Task: estimate the r2SCAN meta-GGA result for AgBa (Pnma).
Answer: average volume per atom 36.1 A^3/atom
As measured, AgBa (Pnma) has a volume of 35.86 Å³/atom (diffraction).

Q: What does r2SCAN+rVV10 give for ZnF2 (zinc fluoride) (P-3m1)?
A: The average volume per atom is 11.8 A^3/atom.
In experiments on ZnF2 (P42/mnm), the volume is 11.55 Å³/atom (diffraction).